Relaxed structures from a DFT study of interstitial Ru in Sb2Se3 (Pnma)

They can include metastable forms and reference structures, such as a clean host or a free molecule. Learned potentials proposed many of the starting structures, and made any amorphous part.

A periodic cell (RuSb24Se36, charge -2), relaxed in DD-RSH-CAM:
61
Lattice="0 0 -11.609 0 -11.9659 0 -12.0115 0 0" pbc="T T T"
Sb -7.945 -6.83 -11.37
Sb -4.808 -5.848 -11.359
Sb -4.264 -1.187 -11.086
Se -10.608 -9.012 -10.998
Sb -3.583 -8.865 -11.04
Se -10.657 -4.969 -10.976
Se -10.56 -1.022 -10.987
Se -6.617 -0.999 -10.034
Se -6.782 -4.904 -9.856
Se -6.848 -8.952 -9.826
Sb -11.777 -11.006 -9.654
Sb -11.778 -7.001 -9.63
Sb -11.794 -2.964 -9.617
Se -3.47 -3.049 -9.395
Se -3.53 -10.921 -9.311
Se -3.438 -6.926 -9.19
Se -9.603 -10.965 -8.128
Se -9.615 -6.979 -8.094
Se -9.576 -3.016 -8.13
Sb -5.726 -10.914 -7.831
Sb -5.703 -6.957 -7.729
Sb -5.523 -2.932 -7.747
Se -0.687 -8.96 -7.32
Se -0.671 -4.988 -7.333
Se -0.642 -0.973 -7.341
Se -4.535 -8.942 -6.371
Se -4.453 -4.949 -6.38
Se -4.504 -0.915 -6.371
Sb -10.318 -9.032 -6.3
Sb -10.305 -4.978 -6.305
Sb -10.223 -1.035 -6.307
Sb -1.719 -10.987 -5.409
Sb -1.752 -6.931 -5.37
Sb -1.749 -2.922 -5.422
Se -7.781 -11.038 -5.293
Se -7.616 -7.027 -5.191
Se -7.689 -2.906 -5.243
Se -11.346 -10.976 -4.392
Se -11.388 -6.953 -4.351
Se -11.367 -2.981 -4.427
Sb -6.3 -8.981 -3.966
Sb -6.565 -0.986 -3.975
Sb -6.397 -5.125 -3.694
Se -2.431 -9.01 -3.627
Se -2.469 -4.889 -3.622
Se -2.45 -0.98 -3.597
Se -4.911 -7.091 -2.543
Se -8.566 -0.898 -2.165
Sb -0.311 -8.938 -2.022
Se -8.448 -5.099 -2.025
Sb -0.349 -4.869 -2.024
Sb -0.289 -0.993 -2.011
Se -8.156 -8.713 -1.937
Se -5.411 -3 -1.471
Se -5.258 -10.662 -1.345
Se -1.511 -10.957 -0.74
Se -1.541 -6.902 -0.736
Se -1.575 -2.891 -0.688
Ru -5.867 -8.216 -0.506
Sb -7.783 -2.891 -0.51
Sb -7.616 -10.82 -0.31

A periodic cell (RuSb24Se36, charge +4, net moment 2 μB), relaxed in DD-RSH-CAM:
61
Lattice="0 0 -11.609 0 -11.9659 0 -12.0115 0 0" pbc="T T T"
Sb -4.312 -4.942 -11.226
Sb -4.456 -9.002 -11.066
Sb -4.457 -0.893 -11.078
Se -10.317 -9.236 -10.909
Se -10.431 -5.034 -10.927
Se -10.279 -0.774 -10.917
Ru -8.486 -10.965 -10.358
Se -6.729 -4.968 -10.209
Se -6.867 -9.076 -9.914
Se -6.844 -0.837 -9.889
Sb -11.736 -11.003 -9.477
Sb -11.499 -7.011 -9.481
Sb -11.479 -3.039 -9.464
Se -3.638 -7.012 -9.411
Se -3.639 -2.915 -9.417
Se -3.504 -10.939 -9.322
Se -9.531 -10.993 -8.025
Se -9.363 -7.038 -7.98
Se -9.348 -2.993 -7.977
Sb -5.628 -10.914 -7.684
Sb -5.683 -6.915 -7.664
Sb -5.68 -2.963 -7.663
Se -0.484 -4.996 -7.519
Se -0.588 -8.972 -7.269
Se -0.583 -1.05 -7.264
Se -4.442 -8.847 -6.377
Se -4.411 -4.931 -6.45
Se -4.441 -0.993 -6.39
Sb -10.196 -5.024 -6.276
Sb -10.265 -8.922 -6.131
Sb -10.257 -1.118 -6.126
Sb -1.658 -10.996 -5.412
Sb -1.705 -6.989 -5.279
Sb -1.704 -3.021 -5.269
Se -7.478 -10.984 -5.243
Se -7.522 -6.909 -5.138
Se -7.523 -3.055 -5.147
Se -11.352 -11.001 -4.299
Se -11.299 -6.969 -4.347
Se -11.3 -3.047 -4.336
Sb -6.282 -1.02 -3.952
Sb -6.289 -8.952 -3.943
Sb -6.309 -4.978 -3.75
Se -2.457 -8.958 -3.593
Se -2.463 -1.045 -3.584
Se -2.417 -5.009 -3.497
Se -8.607 -8.902 -2.49
Se -8.598 -1.051 -2.488
Se -8.52 -4.96 -2.22
Sb -0.36 -8.998 -1.976
Sb -0.354 -0.982 -1.977
Sb -0.313 -4.992 -1.802
Se -5.338 -10.953 -1.695
Se -5.414 -7.013 -1.483
Se -5.397 -2.916 -1.468
Sb -7.805 -10.957 -1.175
Se -1.578 -10.968 -0.665
Se -1.484 -2.958 -0.561
Se -1.476 -7.014 -0.542
Sb -7.758 -6.907 -0.422
Sb -7.757 -3.037 -0.435

A periodic cell (RuSb24Se36, net moment 2 μB), relaxed in DD-RSH-CAM:
61
Lattice="0 0 -11.609 0 -11.9659 0 -12.0115 0 0" pbc="T T T"
Sb -4.272 -8.905 -11.212
Sb -4.217 -0.917 -11.193
Sb -4.214 -4.931 -11.108
Se -10.237 -1.343 -11.137
Se -10.341 -8.77 -11.022
Se -10.52 -5.037 -10.943
Ru -10.194 -11.05 -10.348
Se -6.619 -8.92 -10.109
Se -6.586 -0.973 -10.135
Se -6.578 -4.941 -10.05
Sb -11.941 -2.937 -9.924
Sb -0.595 -11.687 -9.797
Sb -11.762 -7.004 -9.714
Se -3.562 -10.895 -9.369
Se -3.436 -6.944 -9.347
Se -3.434 -2.933 -9.35
Se -9.325 -10.992 -8.147
Se -9.57 -6.984 -8.058
Se -9.623 -2.982 -8.093
Sb -5.57 -6.9 -7.776
Sb -5.574 -2.93 -7.763
Sb -5.692 -10.893 -7.655
Se -0.669 -9.051 -7.287
Se -0.661 -4.984 -7.203
Se -0.625 -0.963 -7.134
Sb -10.292 -8.957 -6.352
Se -4.44 -8.915 -6.4
Se -4.443 -4.908 -6.391
Sb -10.171 -1.032 -6.378
Se -4.427 -0.9 -6.409
Sb -10.25 -4.954 -6.316
Sb -1.682 -6.999 -5.404
Sb -1.709 -10.958 -5.33
Sb -1.708 -3.073 -5.309
Se -7.52 -7.003 -5.152
Se -7.497 -10.971 -5.142
Se -7.499 -2.962 -5.144
Se -11.321 -7.036 -4.349
Se -11.338 -2.977 -4.285
Se -11.389 -10.955 -4.189
Sb -6.36 -8.948 -3.762
Sb -6.401 -4.993 -3.766
Sb -6.32 -1.001 -3.791
Se -2.489 -8.933 -3.511
Se -2.408 -5.035 -3.538
Se -2.483 -1.029 -3.525
Se -8.493 -8.97 -2.171
Se -8.537 -4.956 -2.219
Se -8.451 -0.954 -2.18
Sb -0.237 -0.978 -2.219
Sb -0.298 -8.919 -2.082
Sb -0.25 -5.026 -1.959
Se -5.355 -6.923 -1.493
Se -5.263 -2.968 -1.518
Se -5.339 -10.923 -1.426
Se -1.47 -10.971 -0.731
Se -1.444 -2.994 -0.665
Se -1.499 -6.948 -0.604
Sb -7.737 -6.975 -0.42
Sb -7.629 -2.972 -0.431
Sb -7.728 -10.969 -0.318

A periodic cell (RuSb24Se36, charge -1, net moment 1 μB), relaxed in HSE06:
61
Lattice="0 0 -11.609 0 -11.9659 0 -12.0115 0 0" pbc="T T T"
Sb -8.011 -6.872 -11.478
Sb -4.305 -5.066 -11.478
Sb -3.86 -8.908 -11.247
Sb -4.277 -1.036 -11.126
Se -10.543 -9.019 -10.973
Se -10.524 -1.03 -10.968
Se -10.554 -4.92 -10.895
Se -6.578 -5.005 -10.217
Se -6.64 -0.986 -10.12
Sb -11.697 -11.003 -9.649
Se -6.967 -8.972 -9.633
Sb -11.683 -6.984 -9.602
Sb -11.758 -2.953 -9.591
Se -3.473 -6.968 -9.463
Se -3.534 -10.909 -9.424
Se -3.504 -3.002 -9.438
Se -9.577 -10.996 -8.059
Se -9.582 -2.981 -8.054
Se -9.554 -6.956 -8.033
Sb -5.7 -10.866 -7.945
Sb -5.574 -6.988 -7.858
Sb -5.529 -2.986 -7.69
Se -0.659 -8.953 -7.293
Se -0.663 -4.98 -7.284
Se -0.66 -0.965 -7.251
Se -4.496 -8.963 -6.491
Se -4.355 -4.987 -6.448
Se -4.481 -1.021 -6.392
Sb -10.307 -9 -6.284
Sb -10.31 -4.962 -6.251
Sb -10.288 -1.034 -6.252
Sb -1.767 -2.928 -5.398
Sb -1.738 -10.933 -5.346
Sb -1.731 -6.921 -5.339
Se -7.643 -11.025 -5.219
Se -7.527 -7.053 -5.175
Se -7.517 -3.106 -5.215
Se -11.387 -2.984 -4.382
Se -11.378 -10.95 -4.345
Se -11.371 -6.962 -4.329
Sb -6.465 -1.093 -3.97
Sb -6.408 -9.085 -3.9
Sb -6.321 -5.202 -3.677
Se -2.475 -8.953 -3.568
Se -2.44 -4.937 -3.564
Se -2.478 -0.972 -3.576
Se -8.602 -1.147 -2.344
Se -8.36 -8.938 -2.105
Se -8.427 -5.189 -2.082
Sb -0.318 -8.943 -2.028
Sb -0.29 -4.895 -2.007
Sb -0.329 -0.983 -2.013
Se -5.09 -6.997 -1.753
Se -5.421 -10.952 -1.508
Se -5.394 -2.988 -1.529
Se -1.497 -10.962 -0.704
Se -1.41 -6.889 -0.683
Se -1.534 -2.936 -0.668
Sb -7.803 -2.989 -0.57
Sb -7.788 -11.031 -0.438
Ru -6.323 -8.733 -0.354

A periodic cell (RuSb24Se36, charge -1, net moment 1 μB), relaxed in DD-RSH-CAM:
61
Lattice="0 0 -11.609 0 -11.9659 0 -12.0115 0 0" pbc="T T T"
Sb -8.001 -6.885 -11.498
Sb -4.287 -5.058 -11.467
Sb -3.845 -8.898 -11.246
Sb -4.269 -1.037 -11.13
Se -10.54 -9.02 -10.981
Se -10.523 -1.029 -10.976
Se -10.544 -4.928 -10.901
Se -6.581 -5.004 -10.217
Se -6.639 -1.003 -10.114
Sb -11.71 -11.003 -9.654
Se -6.974 -8.982 -9.656
Sb -11.694 -6.986 -9.61
Sb -11.763 -2.958 -9.595
Se -3.531 -10.904 -9.42
Se -3.479 -6.963 -9.449
Se -3.497 -3.008 -9.425
Se -9.575 -10.994 -8.066
Se -9.575 -2.981 -8.059
Se -9.556 -6.958 -8.035
Sb -5.714 -10.869 -7.949
Sb -5.604 -6.995 -7.856
Sb -5.539 -2.992 -7.679
Se -0.663 -8.952 -7.297
Se -0.664 -4.979 -7.292
Se -0.662 -0.966 -7.262
Se -4.505 -8.964 -6.486
Se -4.362 -4.99 -6.432
Se -4.483 -1.012 -6.39
Sb -10.303 -9 -6.279
Sb -10.283 -1.03 -6.255
Sb -10.305 -4.961 -6.248
Sb -1.77 -2.932 -5.398
Sb -1.744 -10.933 -5.349
Sb -1.739 -6.921 -5.339
Se -7.644 -11.022 -5.226
Se -7.541 -7.047 -5.173
Se -7.528 -3.086 -5.208
Se -11.384 -2.983 -4.375
Se -11.379 -10.952 -4.337
Se -11.369 -6.961 -4.322
Sb -6.44 -1.077 -3.979
Sb -6.407 -9.074 -3.902
Sb -6.31 -5.19 -3.683
Se -2.478 -8.953 -3.563
Se -2.44 -4.935 -3.555
Se -2.481 -0.973 -3.57
Se -8.592 -1.128 -2.333
Se -8.381 -8.955 -2.107
Se -8.432 -5.18 -2.092
Sb -0.305 -8.942 -2.021
Sb -0.276 -4.893 -2
Sb -0.322 -0.981 -2.005
Se -5.083 -6.983 -1.767
Se -5.414 -10.964 -1.497
Se -5.389 -2.986 -1.532
Se -1.505 -10.956 -0.698
Se -1.415 -6.887 -0.679
Se -1.536 -2.935 -0.658
Sb -7.807 -11.071 -0.458
Sb -7.795 -3.004 -0.544
Ru -6.298 -8.736 -0.382
